Simulation summary

* PdNi6 (Immm, No. 71), +1.6% (010) biaxial strain, out-of-plane dimension fixed: DFT (PBEsol) average DOS within approximately ±0.2 eV of the Fermi level 1.696 states/eV per atom, spin polarisation of the electronic states near the Fermi level -80.48 %, maximum spin magnetic moment on a single atom 0.681 μB, strain-induced change in total energy 7.652 meV per atom, mean in-plane stress σ∥ (positive = tensile) 6.904 GPa
* hexagonal zinc(II) selenide, uniaxial strain ε = -0.8% along [0001]: MACE-MPA-0 (machine-learned potential) average volume per atom 24 Å³/atom [observed: unstrained ZnSe (P63mc): volume = 22.39 Å³/atom (diffraction)]
* ZrSe2 (zirconium diselenide) (P42/nmc, No. 137): DFT (PBE) average volume per atom 24 Å³/atom
* PtNi5Al2 (R-3m, No. 166), at 4 gigapascals: DFT (PBE) average volume per atom 12 Å³/atom